SbTe2 [C2/m] | r2SCAN+D3(BJ) | volume 34.1 Å³/atom
W2SrBa2O9 [R-3m] | hybrid DFT (HSE06) | calculated band gap 4.10 eV
alpha-germanium(II) telluride [R3m], shear strain of +1.5% between the [0001] and [1-100] directions | AM05 | lowest optical phonon at the zone centre (negative if imaginary) 74.11 cm⁻¹
Mg3BeSe4 [I-42m], at the lattice parameters of BeMg3S4 | DFT (r2SCAN) (remark: without LO-TO splitting) | top optical phonon 559 cm-1
Sn2GeSi [P-4m2], at 2 GPa | PBEsol on HSE06 bands + spin-orbit coupling | electron mobility at 300 K (along c) 13630 cm²/(V s)
RbLiHgSe2 [I-4m2] | PET-OMAD-S (machine-learned potential) (remark: without LO-TO splitting) | top optical phonon 283 cm-1
InMn2Y [R3m] | DFT (r2SCAN) (remark: doubtful: it relaxed to a cell whose proportions differ from the given one's by over 8%) | volume 22.7 Å³/atom
Pd2B [Pnnm], -3.6% (100) biaxial strain | r2SCAN-L | volume 12.7 Å³/atom; vs observed: unstrained Pd2B (Pnnm): volume = 12.47 Å³/atom (diffraction)
Al5InAs3Sb3 [P3m1] | hybrid DFT (HSE06) | calculated smallest direct gap 1.040 eV
TaNb2Sn3Se6 [P-62m] | MACE-MPA-0 (machine-learned potential) | energy of formation -0.66 eV/atom
SnZrScN [P6_3mc] | MACE-MPA-0 (machine-learned potential) | energy of formation -1.24 eV/atom
MgPb2SSe2 [Imm2] | SevenNet-l3i5 (machine-learned potential) | energy of formation -0.76 eV/atom